DFT results

crystal & symmetry & case & theory & remark & highest phonon wavenumber at q = 0 (without LO–TO splitting) [cm-1] & experiment \\
\hline
Li$_2$ZnSiSe$_2$S$_2$ & #5 & - & MACE-MPA-0 (machine-learned potential) & without LO-TO splitting & 459 & - \\
InSb (indium antimonide) & - & +3.6% uniaxial strain along [110] & DFT-PBEsol & without LO-TO splitting & 174 & unstrained InSb (F-43m): highest zone-centre phonon = 184.8 cm⁻¹ \\
Cd$_5$S$_4$Te & #119 & - & SevenNet-0 (machine-learned potential) & without LO-TO splitting & 256 & - \\
intermetallic Rh$_2$PtCu$_3$ & #38 & - & hybrid DFT (HSE06) & without LO-TO splitting & 231 & - \\
InGaBP$_3$ & #156 & -2% uniaxial strain along [0001] & DFT-PBEsol & without LO-TO splitting & 742 & - \\
intermetallic CaNi$_2$InZn$_2$ & #164 & - & vdW-DF2 & without LO-TO splitting & 182 & - \\
CSi$_4$ & #12 & - & DFT-PBEsol & without LO-TO splitting & 726 & - \\
TiRuNiAl & F-43m & - & hybrid DFT (HSE06) & without LO-TO splitting & 327 & - \\
TiWP & Pmmn & - & MACE-MPA-0 (machine-learned potential) & without LO-TO splitting & 401 & - \\
intermetallic CuPt & #123 & - & DFT-PBEsol & without LO-TO splitting & 241 & - \\
cadmium zinc oxide Cd$_2$ZnO$_3$ & #9 & at 5 GPa & DFT-PBEsol & without LO-TO splitting & 537 & - \\
GaAl$_6$As$_5$Sb$_2$ & #160 & - & DFT-PBEsol & without LO-TO splitting & 377 & - \\
hafnium zinc gallium carbide Hf$_4$ZnGaC$_2$ & #187 & - & SevenNet-0 (machine-learned potential) & without LO-TO splitting & 520 & - \\
hexagonal diamond silicon & - & +1.5% biaxial strain in the (10-10) plane & DFT-PBEsol & without LO-TO splitting & 496 & unstrained Si (4-layer polytype, P63/mmc): highest zone-centre phonon = 516 cm⁻¹ (powder, Raman at room temperature) \\
MnGe & P213 & at 10 GPa & DFT (r2SCAN) & without LO-TO splitting & 330 & - \\
Sn2GeSi5 & P3m1 & - & DFT (r2SCAN) & without LO-TO splitting & 459 & - \\